Simulation summary

According to hybrid DFT (HSE06), As<sub>2</sub>Mn<sub>2</sub>Sr in No. 164 (remark: in its own antiferromagnetic order) has a magnetic moment of 0.00 μB per atom.
At the PBE0 level, CrAs in Pnma shows a formation energy of -0.41 eV per atom.
According to revTPSS, DyVO4 in I41/amd has an isotropic shear modulus of 50.0 GPa, an isotropic Young's modulus of 134 GPa, an isotropic Poisson's ratio of 0.335, an elastic constant C11 of 243 GPa, an elastic constant C12 of 47.7 GPa and an elastic constant C13 of 84.5 GPa. Experiment gives it a C11 of 242 GPa and a C12 of 50 GPa (tetragonal I4_1/amd, 298 K, Brillouin scattering).
At the BLYP level, NaLiHSiB3O8 in P21/c shows a volume of 10.5 Å³ per atom. Experimentally, NaLiHSiB3O8 (P21/c) has a volume of 9.90 Å³/atom (298 K, diffraction).